First-principles data

* WTe2 [R3m, no. 160], +3% equibiaxial strain in (0001): rev-vdW-DF2 V/N 26.8 Å³/atom
* B3N2P [Imm2, no. 44], +1.2% equibiaxial strain in (100): PBEsol V/N 7.8 Å³/atom
* CaMgGa3 [I-4m2]: PBEsol V/N 20.3 Å³/atom
* TaRe2MoP4 [P3m1]: HSE06 V/N 14.3 Å³/atom
* PdCuAl2 [P4/mmm]: PBEsol V/N 13.5 Å³/atom
* BaCa3S4 [Cmmm]: vdW-DF2 V/N 26.9 Å³/atom
* BaAcO2Br [I4mm]: PBEsol V/N 24.5 Å³/atom
* Sc4Au3In [R-3m], +2% biaxial strain in the (10-10) plane: r2SCAN V/N 20.5 Å³/atom
* Cd4Zn2Te5Se [Cm, no. 8]: HSE06 V/N 32.0 Å³/atom
* vaterite CaCO3 (Ama2 model): SevenNet-l3i5 (machine-learned potential) V/N 12.9 Å³/atom; vs lab value: volume 12.22 Å³/atom (diffraction)
* GaAuTe2 [I-42d, no. 122], +1.2% [110] uniaxial strain: r2SCAN0 V/N 29.6 Å³/atom
* Ge3S3Se2Te [P3m1]: LDA V/N 21.0 Å³/atom
* Ga3InP2As2 [P3m1, no. 156]: PET-OMAD-S (machine-learned potential) V/N 22.7 Å³/atom
* AgYSr2Te4 [P2/m, no. 10]: SevenNet-l3i5 (machine-learned potential) V/N 33.3 Å³/atom
* ZnAg2SiS2Te2 [C2, no. 5]: PBEsol V/N 24.0 Å³/atom
* BiCa4S2I [I4/mmm, no. 139]: HSE06 V/N 29.0 Å³/atom
* CN [Pnnm, no. 58], -0.5% [010] uniaxial strain: HSE06 V/N 6.0 Å³/atom
* Li3GdAs2 [P-3m1]: PBEsol V/N 17.2 Å³/atom
* AlCuC4N4 [P-43m, no. 215]: PBEsol V/N 19.6 Å³/atom
* ordered Rb0.75K0.25I [Cmmm, no. 65]: SCAN+rVV10 V/N 47.4 Å³/atom
* Bi4Sr4Rb3K [I4mm, no. 107]: r2SCAN V/N 47.6 Å³/atom
* FeInB2O6 [R-3, no. 148], +1% [11-20] uniaxial strain: HSE06 (remark: not the ground state) V/N 9.7 Å³/atom
* VTa2Nb2 [P-1]: HISS V/N 17.2 Å³/atom
* CaCuGeSi2 [I4mm]: PET-OMat-S (machine-learned potential) V/N 18.0 Å³/atom